Simulation summary

Formula  Space group  System  Functional  Remark  Result  measured
BaCaW2O8  I-4  -0.5% biaxial strain in the (001) plane  DFT (PBEsol)  -  E$_{strain}$ 0.363 meV per atom; average in-plane stress (tensile positive) -0.655 GPa  -
GeSi11  R3  -  optB88-vdW  -  electron band mass 0.28 mₑ  -
Li$_{2}$PNO$_{2}$  Cmc2$_{1}$  biaxial ε$_{∥}$ = +3%, (010) plane  DFT (PBEsol)  -  lowest q = 0 optical phonon frequency ν$_{opt}$ (minus sign if imaginary) 187.6 1/cm; average high-frequency dielectric constant 2.999; static refractive index n(0) averaged over directions 1.732  -
alpha-elemental iron  -  -  DFT (PBEsol)  -  second-order elastic constant C$_{12}$ 173.5 GPa; second-order elastic constant C$_{44}$ 131.5 GPa; maximum site-projected spin moment 2.135 Bohr magnetons; Poisson's ratio (Voigt–Reuss–Hill average) 0.297; longitudinal sound speed in the polycrystalline material 6.520 km s⁻¹; S-wave velocity of the polycrystalline material 3.505 km s⁻¹  C12 141 GPa (α, single crystal), C44 117 GPa (298 K, ambient conditions), ordered moment 2.18 μB (for Fe, net of 3d and 4s parts, neutron diffraction), Poisson's ratio 0.291 (treated as isotropic solid), longitudinal speed of sound 5.95 km/s (polycrystal, 295 K), transverse speed of sound 3.24 km/s (α, 298 K)
TaW  R-3m  -  DFT-LDA  -  E$_{f}$ 0.34 eV per atom  -
V3Mn3Sn2  P-6m2  -  DFT (PBEsol)  -  E$_{f}$ -0.02 eV per atom  -
Ba2ZrSnO6  P4/mmm  +1% uniaxial strain along [100]  WC  -  electron band mass 0.29 mₑ  -
ordered W$_{0.5}$Mo$_{1.5}$N  Imm2  biaxial ε$_{∥}$ = -1.5%, (001) plane  DFT (PBEsol)  -  electronic DOS in a window of about ±0.2 eV centered on the Fermi energy 0.504 states/eV per atom; E$_{strain}$ 9.093 meV per atom; average in-plane stress (tensile positive) -8.452 GPa  -
Re$_{2}$MoO$_{9}$  P4/mmm  -  MACE-MPA-0 (machine-learned potential)  -  volume per atom 13.8 Å³/atom  -
germanium carbide (GeC)  P3m1  -4.5% biaxial strain in (0001), no Poisson relaxation  GFN1-xTB (tight binding)  -  lowest q = 0 optical phonon frequency ν$_{opt}$ (minus sign if imaginary) 86.66 1/cm  -
orthorhombic AlTiBi2O6  Amm2, no. 38  under uniaxial strain of +2% in the [010] direction  SevenNet-0 (machine-learned potential)  -  volume per atom 12.5 Å³/atom  -
Nb$_{2}$WMoSe$_{8}$  Imm2  biaxial ε$_{∥}$ = +2%, (010) plane  GFN1-xTB (tight binding)  -  volume per atom 19.2 Å³/atom  -
dicobalt germanide (Co$_{2}$Ge)  Pnma  biaxial ε$_{∥}$ = +2%, (010) plane  SCAN  -  calculated band gap 0.00 eV  unstrained Co2Ge (hexagonal, P63/mmc): band gap 0 eV (metallic, no gap)
cadmium(II) bromide (CdBr$_{2}$)  -  free-standing 2D crystal  RPBE  -  in-plane ⟨Y$_{2D}$⟩ 18.58 N/m  -
InAuSb$_{2}$  P-4m2  keeping the InGaSb$_{2}$ lattice  revPBE  -  calculated band gap 0.00 eV  -
In2Bi  P6/mmm  -  DFT (PBE)  doubtful  electronic DOS in a window of about ±0.2 eV centered on the Fermi energy 0.429 states/eV per atom  -
BaSrHfZrO$_{6}$  Pmmm  -  optB88-vdW  -  volume per atom 14.6 Å³/atom  -
gamma-gallium(II) selenide  R3m  biaxial ε$_{∥}$ = +1.2%, (0001) plane  PET-OMAD-S+D3(BJ) (machine-learned potential)  without LO-TO splitting  top zone-centre optical mode 302 1/cm  unstrained GaSe (γ, R3m): highest zone-centre phonon 307.4 cm⁻¹ (single crystal, 298 K, A1 mode, Raman scattering)
InGaAlN$_{3}$  Cc  -  DFT (PBEsol)  -  electron band mass 0.18 mₑ  -
Tl$_{3}$MnReO$_{8}$  Cm  -  PBE+U  -  a 10.41 Å; unit cell dimension b 6.178 Å; lattice constant c 8.429 Å; β (conventional cell) 115.3 °  -
titania (TiO$_{2}$)  P4$_{2}$/nmc  keeping the HfO$_{2}$ lattice  DFT (PBE)  -  lowest q = 0 optical phonon frequency ν$_{opt}$ (minus sign if imaginary) -135.6 1/cm; average high-frequency dielectric constant 8.743; static refractive index n(0) averaged over directions 2.957; double refraction (n$_{e}$ − n$_{o}$) -0.613  unstrained TiO2 (phase not stated): refractive index 2.7 (at 632 nm, 298 K); unstrained TiO2 (rutile, P42/mnm): electronic permittivity 7, size of the birefringence 0.287 (at 589 nm)
CdHgSSe  R3m  +2.4% uniaxial strain along [0001]  DFT-LDA  -  lowest q = 0 optical phonon frequency ν$_{opt}$ (minus sign if imaginary) 29.84 1/cm  -
Cs$_{3}$CoBr$_{5}$  I4/mcm  biaxial ε$_{∥}$ = -2%, (001) plane  DFT (PBE)  doubtful  calculated band gap 0.83 eV  -
HgBe7Te8  Pm  -  DFT (r2SCAN)  -  theoretical density 5.516 g/cm^3; mean distance to the closest neighbouring atom 2.466 Å; a 7.093 Å; unit cell dimension b 4.071 Å; lattice constant c 13.59 Å; β (conventional cell) 99.83 °  -
cubic strontium difluoride  Fm-3m  biaxial ε$_{∥}$ = +2.4%, (110) plane  MACE-MPA-0 (machine-learned potential)  -  volume per atom 17.5 Å³/atom  unstrained SrF2 (Fm-3m): volume 15.54 Å³/atom (diffraction)
BaSrTi2O6  P4/mmm  on the lattice of BaSrHf2O6  DFT (r2SCAN)  -  mean distance to the closest neighbouring atom 2.222 Å; avg. NN distance at the Ti site (6 neighbors) 2.067 Å  -
orthorhombic ferrous selenide  Cmme  biaxial ε$_{∥}$ = -1.5%, (001) plane  rVV10  -  electronic DOS in a window of about ±0.4 eV centered on the Fermi energy 0.666 states/eV per atom; maximum site-projected spin moment 1.706 Bohr magnetons; E$_{strain}$ 1.926 meV per atom; average in-plane stress (tensile positive) -1.069 GPa  -
Ti$_{4}$Ni$_{7}$Ge$_{6}$  Im-3m  -  DFT (PBE)  doubtful  electronic DOS in a window of about ±0.4 eV centered on the Fermi energy 0.858 states/eV per atom; spin polarisation of the electronic states near the Fermi level -2.38 %  -
Mg$_{2}$FeVO$_{6}$  P4/mmm  -  DFT (PBEsol)  -  total magnetic moment per atom 0.24 μ_B/atom  -
PdSe2  Pa-3  -1.5% biaxial strain in the (110) plane  PET-OMAD-S (machine-learned potential)  -  E$_{strain}$ 2.389 meV per atom; average in-plane stress (tensile positive) -1.323 GPa  -
B$_{3}$PAsSb  Imm2  -  r2SCAN+rVV10  -  directionally averaged hole effective mass (harmonic mean) 0.228 mₑ  -
wurtzite aluminium nitride  -  -  DFT (PBE)  -  K$_{0}$ 193 GPa  bulk modulus 210 GPa (wurtzite, derived from measured elastic constants)